| Compound | Space group | System | lab value | Theory | Remark | Result |
|---|---|---|---|---|---|---|
| ordered SrAl₁.₅Ga₀.₅S₂Se₂ | Pm | - | - | rev-vdW-DF2 | doubtful: it includes the strain energy of another functional's geometry | energy of mixing from SrGa2S2Se2 and SrAl2S2Se2 in the Cccm structure 0.698 meV/atom |
| AlCuRh₂ | P4/mmm | - | - | PET-OMat-S (machine-learned potential) | - | lowest optical phonon at the zone centre (negative if imaginary) 86.51 cm⁻¹ |
| CoRhTa | P6₃/mmc | under biaxial strain of +3% in the (0001) plane, other dimensions fixed | - | WC | - | density of states within about 0.2 eV of the Fermi level 1.021 states/eV per atom |
| HgZnSSe | P3m1 | +1% biaxial strain in the (0001) plane | - | AM05 | - | energy relative to the unstrained cell 1.308 meV/atom; mean in-plane stress, positive in tension 0.901 GPa |
| B₄P₂AsSb | R3m | at 6 GPa | - | N12-SX | - | calculated band gap 0.79 eV |
| molybdenum mononitride | P6₃/mmc | +1.2% isotropic strain within the (101̄0) plane | - | rev-vdW-DF2 | - | density of states within about 0.2 eV of the Fermi level 0.398 states/eV per atom |
| ordered Al₁.₅Ga₀.₅STe₂ | P1 | - | - | GGA-PBEsol | - | bulk modulus 25 GPa |
| Zn2SnSiO6 | R3 | - | - | r²SCAN | - | mean electron mass 0.27 electron masses |
| Pt₂W | Immm | uniaxial strain ε = -1.5% along [100] | - | r²SCAN | without LO-TO splitting | top optical phonon 188 cm⁻¹ |
| NiK₄P₂S₈ | P1̄ | - | - | HSE | - | calculated band gap 3.07 eV |
| NiIrNa₂ | R3m | - | - | HSE06+D3(BJ) | - | net moment 0.32 μB per atom |
| PtSr₄ | P2/m | with the lattice vectors of Ba₄Pt | - | r²SCAN | - | lowest optical phonon at the zone centre (negative if imaginary) 22.19 cm⁻¹ |
| C₂GeSi₂ | R3̄m | - | - | r²SCAN | - | energy of formation 0.88 eV per atom |
| Ba2PtAu | Amm2 | at 3 GPa | - | GGA-PBEsol | - | lowest optical phonon at the zone centre (negative if imaginary) 55.61 cm⁻¹ |
| CdAuAs | P3m1 | - | - | r²SCAN | - | density of states within about 0.2 eV of the Fermi level 0.353 states/eV per atom; mean Fermi velocity 8.678 10⁵ m/s |
| Ag₂Ti₂C | R3̄m | - | - | r²SCAN | - | density 7.239 g/cm³; mean distance to the nearest neighbour 2.419 Å; lattice constant a 3.051 Å; lattice constant c 27.61 Å; mean distance from the Ag site to its 13 nearest neighbours 3.015 Å |
| SrPb2O2Cl2 | C2/m | - | - | r2SCAN+rVV10 | doubtful | hole mass (harmonic mean over directions) 2.609 m_e |
| Pb5Si3 | Amm2 | - | - | r2SCAN+SOC | - | density of states within about 0.2 eV of the Fermi level 0.416 states/eV per atom |
| AlSc₃AsS₃ | Immm | - | - | optB86b-vdW | doubtful: it includes the strain energy of another functional's geometry | energy of mixing from Sc4AsS3 and Al4AsS3 in the I4/mmm structure 38.07 meV/atom |
| RuLaSr | Cmcm | - | - | MACE-MPA-0 (machine-learned potential) | - | bulk modulus 33 GPa |
| PbRhNb | F4̄3m | - | - | WC | doubtful: it includes the strain energy of another functional's geometry | energy of formation -0.11 eV per atom |
| beryllium telluride | F4̄3m | uniaxial strain ε = -0.5% along [001] | unstrained BeTe (zinc blende, F-43m): band gap = 2.8 eV (300 K, indirect, optical reflection) | LDA+SOC | - | calculated band gap 1.53 eV |
| layered hexagonal MoMgN₂ | - | +2.4% isotropic strain within the (112̄0) plane | unstrained MoMgN2 (P63/mmc): volume = 9.68 Å³/atom (298 K, diffraction) | GGA-PBEsol | - | volume 9.9 Å³ per atom |
| Sr4GeS5 | I4/mmm | - | - | r²SCAN | - | volume 26.3 Å³ per atom |
| Cu₂MgGeTe₄ | I4̄2m | +1.5% isotropic strain within the (001) plane | - | PBEsol+D3(BJ) | doubtful: the gap is so narrow that the bands may be crossed or inverted | calculated band gap 0.11 eV |
| SnGe₄C | P3m1 | - | - | GGA-PBEsol | - | volume 20.9 Å³ per atom |
| Sr6SnPbNF | F-43m | - | - | HSE | - | energy of formation -1.21 eV per atom |
| Al₆CuAg₃ | P3̄m1 | - | - | SevenNet-l3i5 (machine-learned potential) | - | bulk modulus 89 GPa |
| AlAgPdHf | F4̄3m | - | - | HSE | - | bulk modulus 146 GPa |
| K4AgCl5 | R-3m | - | - | r²SCAN | - | lowest optical phonon at the zone centre (negative if imaginary) 40.40 cm⁻¹; mean electronic relative permittivity 2.542; long-wavelength refractive index (mean over directions) 1.595; birefringence (extraordinary less ordinary index) -0.044 |
| chalcopyrite copper aluminum ditelluride | - | +1.5% isotropic strain within the (100) plane | - | GGA-PBEsol | without LO-TO splitting | top optical phonon 312 cm⁻¹ |
| ordered Sc₀.₅Ga₀.₅N | P4/nmm | - | - | RS-DDH | - | calculated smallest direct gap 1.349 eV |